Q: What does r2SCAN give for BeY$_{2}$Ge$_{2}$ in P4/mbm, tetragonal?
A: The mass density is 5.46 g/cm3, the formation energy with respect to competing phases is 220 meV per atom, the atomisation energy per atom is 4.59 eV atom⁻¹ and the total density of states (TDOS) at E$_{F}$ is 0.29 per eV per atom.

Q: What does r2SCAN give for BiCdSrH in P3m1, trigonal?
A: The net magnetic moment μ is 0.00 μB/atom.

Q: What does r2SCAN+rVV10 give for SiO$_{2}$H$_{2}$F$_{2}$ in Pbca, orthorhombic?
A: The net magnetic moment μ is 0.00 μB/atom.

As measured, PtS2 (P-3m1) has a volume of 18.26 Å³/atom (diffraction).
Task: estimate the HSE06+D3 result for PtS$_{2}$ in P-3m1, trigonal.
Answer: V/N 17.1 Å³/atom

Q: What does r2SCAN give for Ag$_{8}$Yb in I4/mmm, tetragonal?
A: The mass density is 10.33 g/cm3, the atomisation energy per atom is 2.84 eV atom⁻¹ and the total density of states (TDOS) at E$_{F}$ is 0.516 per eV per atom.

Q: What does r2SCAN give for Co$_{2}$LaB$_{2}$N in I4/mmm, tetragonal?
A: The mass density is 7.34 g/cm3, the formation energy with respect to competing phases is 73 meV per atom, the atomisation energy per atom is 5.78 eV atom⁻¹ and the total density of states (TDOS) at E$_{F}$ is 0.19 per eV per atom.

Q: What does HSE06 give for GaAlSb2 in R3m?
A: The calculated bandgap is 0.99 eV.

Task: estimate the r2SCAN result for TaHfCN in R3m, rhombohedral.
Answer: V/N 11.4 Å³/atom

Q: What does HSE06+D3 give for LiNaTe in Pnma, orthorhombic?
A: The formation energy from the elements is -1.19 eV atom⁻¹.

Task: estimate the r2SCAN result for BeLi$_{2}$H$_{4}$ in I-4, tetragonal.
Answer: formation energy from the elements -0.29 eV atom⁻¹

Task: estimate the r2SCAN result for Al$_{3}$Re$_{2}$Ge in P4mm, tetragonal.
Answer: mass density 10.20 g/cm3, formation energy with respect to competing phases 37 meV per atom, atomisation energy per atom 5.23 eV atom⁻¹ and total density of states (TDOS) at E$_{F}$ 0.51 per eV per atom

Q: What does r2SCAN give for LiGe$_{2}$As$_{3}$ in Cmc2$_{1}$, orthorhombic?
A: The formation energy from the elements is -0.20 eV atom⁻¹.